C6H8CdN10S2 (P21/c): theory against experiment

Volume
- calculated, r2SCAN+rVV10: 11.39 Å³/atom
- measured: 12.19 Å³/atom (293 K, diffraction)